Calculated properties

Q: What does Stillinger-Weber (force field) give for HgCd3S2Te2 (No. 156)?
A: The volume is 29.1 Å³ per atom.

Q: What does MACE-MPA-0 (machine-learned potential) give for Ba3Ru2O7 (No. 139) ([001] axis strained uniaxially by -2%)?
A: The volume is 14.8 Å³ per atom.

Task: estimate the HSE06@PBE result for CaGa2Se4 (calcium selenogallate) (No. 82).
Answer: calculated smallest direct gap 3.156 eV

Task: estimate the PW91 result for WMo3 (P2/m).
Answer: density of states within about 0.2 eV of the Fermi level 0.581 states/eV per atom

Task: estimate the GGA-PBE result for Ba3HfSn2O9 (No. 123) (under biaxial strain of -2% in the (001) plane).
Answer: energy relative to the unstrained cell 12.30 meV/atom and mean in-plane stress, positive in tension -6.757 GPa

Q: What does PBE+D3(BJ) give for ReSSe (P-3m1)?
A: The lowest optical phonon at the zone centre (negative if imaginary) is 24.28 cm⁻¹.

Q: What does GGA-PBE give for Pt2GeSi (No. 26) (under biaxial strain of +1.5% in the (001) plane)?
A: The density of states within about 0.2 eV of the Fermi level is 0.263 states/eV per atom, the energy relative to the unstrained cell is 4.828 meV/atom and the mean in-plane stress, positive in tension is 3.305 GPa.

Q: What does revTPSS give for Al3As2Sb (I-4m2) (remark: doubtful)?
A: The mean electron effective mass is 0.33 electron masses.

Task: estimate the GGA-PBE result for ZrTa5CN5 (P3m1).
Answer: density of states within about 0.4 eV of the Fermi level 0.256 states/eV per atom

Q: What does SevenNet-l3i5 (machine-learned potential) give for PbGe2SiO8 (No. 3)?
A: The bulk modulus is 168 GPa.

Q: What does GGA-PBE give for brookite (titanium(IV) oxide)?
A: The volume is 11.0 Å³ per atom.
Experiment gives it a volume of 10.72 Å³/atom (diffraction).

Task: estimate the revPBE result for Li4AsH (I41/a) (-1.5% uniaxial strain along [001]).
Answer: mean electron effective mass 0.33 electron masses

Task: estimate the SevenNet-l3i5 (machine-learned potential) result for KLiH2O2 (No. 6) (under biaxial strain of -3% in the (100) plane).
Answer: volume 12.9 Å³ per atom

Task: estimate the MACE-MPA-0 (machine-learned potential) result for NiIn3 (No. 123).
Answer: formation energy 0.00 eV per atom

Task: estimate the r2SCAN meta-GGA result for NbSn2O6 (No. 164) (same cell size and shape as NbTi2O6).
Answer: density of states within about 0.2 eV of the Fermi level 0.413 states/eV per atom

Task: estimate the GFN1-xTB (tight binding) result for Mo3ReS8 (No. 187) (at 0.5 GPa) (remark: doubtful: it relaxed to a cell whose proportions differ from the given one's by over 8%).
Answer: calculated band gap 0.00 eV

Q: What does DFT-LDA give for vacancy-ordered double perovskite cesium hexachlorotellurate(IV) (No. 225) (at 2 GPa)?
A: The mean electronic relative permittivity is 3.922.

Task: estimate the MACE-MPA-0 (machine-learned potential) result for FePtNi2 (No. 187) ([1-100] axis strained uniaxially by -1.2%).
Answer: volume 12.7 Å³ per atom

Q: What does GGA-PBEsol give for KLaSn2S6 (No. 123)?
A: The volume is 24.5 Å³ per atom.

Q: What does DFT-LDA give for hcp metallic silver ([0001] axis strained by +1%, remaining dimensions unchanged) (remark: without LO-TO splitting)?
A: The highest zone-center phonon frequency is 179 cm⁻¹.

Task: estimate the PET-OMat-S+D3(BJ) (machine-learned potential) result for Sr2ZrTiO6 (No. 225) (under biaxial strain of -2% in the (111) plane).
Answer: energy relative to the unstrained cell 10.02 meV/atom and mean in-plane stress, positive in tension -6.218 GPa

Q: What does PET-OMAD-S (machine-learned potential) give for a 2D form of VMoSe2Te2?
A: The formation energy is -0.45 eV per atom.

Q: What does BLYP give for FeCoZnSi (F-43m) (at 6 GPa)?
A: The calculated band gap is 0.00 eV.

Q: What does GFN1-xTB (tight binding) give for Ga3Al3As5P (P3m1)?
A: The volume is 22.6 Å³ per atom.